{"formula": "digallium pentatelluride", "sg": "I4/m, tetragonal", "xc": "DFT-PBEsol", "formation energy from the elements [eV per atom]": -0.21}
{"formula": "beta-tantalum heminitride", "xc": "DFT-PBE", "remark": "doubtful: it includes the strain energy of another functional's geometry", "formation energy from the elements [eV per atom]": -0.90, "experimental value": "formation enthalpy = -270.7 kJ/mol (298.15 K, combustion bomb calorimetry)"}
{"formula": "Ti3PtSi4", "sg": "Pm, monoclinic", "xc": "DFT (LDA)", "remark": "doubtful: it includes the strain energy of another functional's geometry", "formation energy from the elements [eV per atom]": -0.68}
{"formula": "ReMoS4", "case": "sheet", "xc": "PW91", "formation energy from the elements [eV per atom]": -0.61}
{"formula": "CsNaGe2Br6", "sg": "Pm, monoclinic", "xc": "PET-OMAD-S (machine-learned potential)", "formation energy from the elements [eV per atom]": -1.11}
{"formula": "CoSBr", "sg": "Pmmn, orthorhombic", "xc": "DFT-PBE", "remark": "doubtful: it includes the strain energy of another functional's geometry", "formation energy from the elements [eV per atom]": -0.48}
{"formula": "Sc8Se3Te", "sg": "P3m1", "xc": "DFT-r2SCAN", "remark": "doubtful: it includes the strain energy of another functional's geometry", "formation energy from the elements [eV per atom]": -1.03}
{"formula": "Co3Ag", "sg": "I4/mmm, tetragonal", "case": "FM state", "xc": "LAK", "remark": "doubtful: it includes the strain energy of another functional's geometry", "formation energy from the elements [eV per atom]": 0.36}
{"formula": "Sn2Ge2C", "sg": "Cm, monoclinic", "xc": "RPBE", "remark": "doubtful: it includes the strain energy of another functional's geometry", "formation energy from the elements [eV per atom]": 0.51}
{"formula": "BaSnCO", "sg": "P3m1, trigonal", "xc": "SevenNet-0 (machine-learned potential)", "formation energy from the elements [eV per atom]": -0.60}
{"formula": "Sr2Ca2Bi2O", "sg": "Imm2", "xc": "DFT-PBEsol", "formation energy from the elements [eV per atom]": -1.54}
{"formula": "HgZnSTe", "sg": "R3m, rhombohedral", "xc": "MACE-MPA-0 (machine-learned potential)", "formation energy from the elements [eV per atom]": -0.29}
{"formula": "BaSrTi2O6", "sg": "Amm2", "xc": "DFT-PBE", "formation energy from the elements [eV per atom]": -3.13}
{"formula": "Fe4Co3Mn", "sg": "P4/mmm", "xc": "DFT-PBEsol", "formation energy from the elements [eV per atom]": 0.02}
{"formula": "GaAl3Te4", "sg": "I-42m", "xc": "DFT-PBEsol", "formation energy from the elements [eV per atom]": -0.11}
{"formula": "Au4InAgSn6", "sg": "P3m1", "xc": "DFT-PBEsol", "formation energy from the elements [eV per atom]": -0.12}
{"formula": "CaTaPd4P4", "sg": "C2/m, monoclinic", "xc": "DFT-r2SCAN", "formation energy from the elements [eV per atom]": -0.59}
{"formula": "Na4HgSb2", "sg": "R-3m, rhombohedral", "xc": "PET-OMat-S (machine-learned potential)", "formation energy from the elements [eV per atom]": -0.37}
{"formula": "1T-lithium titanium disulfide", "sg": "P-3m1, trigonal", "xc": "DFT (LDA)", "remark": "doubtful: it includes the strain energy of another functional's geometry", "formation energy from the elements [eV per atom]": -1.72}
{"formula": "PbSi3Ge4", "sg": "P3m1", "xc": "DFT-PBEsol", "formation energy from the elements [eV per atom]": 0.14}
{"formula": "WNbSb2", "sg": "P-6m2, hexagonal", "xc": "DFT-PBE", "formation energy from the elements [eV per atom]": 0.26}
{"formula": "CoNiGeSi", "sg": "Pm", "xc": "DFT-PBE", "remark": "doubtful: it includes the strain energy of another functional's geometry", "formation energy from the elements [eV per atom]": -0.35}
{"formula": "Cs4SeS4", "sg": "P-43m, cubic", "xc": "PBEsol+D3(BJ)", "formation energy from the elements [eV per atom]": -0.99}
{"formula": "TlGaSb2", "sg": "P-4m2, tetragonal", "xc": "DFT-PBEsol", "formation energy from the elements [eV per atom]": 0.05}
{"formula": "ScGa4AlN6", "sg": "Cm", "xc": "DFT-PBE", "formation energy from the elements [eV per atom]": -0.77}
{"formula": "CdPt7", "sg": "Fm-3m, cubic", "xc": "WC", "remark": "doubtful: it includes the strain energy of another functional's geometry", "formation energy from the elements [eV per atom]": -0.13}
{"formula": "SnSi5", "sg": "Imm2, orthorhombic", "xc": "DFT-PBEsol", "formation energy from the elements [eV per atom]": 0.06}
{"formula": "SnHfSiO6", "sg": "P2, monoclinic", "xc": "DFT (LDA)", "formation energy from the elements [eV per atom]": -2.64}
{"formula": "Th3Tl5", "sg": "Cmcm, orthorhombic", "xc": "PET-OMat-S (machine-learned potential)", "formation energy from the elements [eV per atom]": -0.16}
{"formula": "K2CdZnAs2", "sg": "P-6m2", "xc": "PET-MAD-S 1.6 (machine-learned potential)", "formation energy from the elements [eV per atom]": -0.56}
{"formula": "VHfTaSe6", "sg": "P3m1, trigonal", "xc": "DFT (LDA)", "remark": "doubtful: it includes the strain energy of another functional's geometry", "formation energy from the elements [eV per atom]": -0.91}
{"formula": "HfTiC2", "sg": "R-3m, rhombohedral", "xc": "PW91", "formation energy from the elements [eV per atom]": -0.97}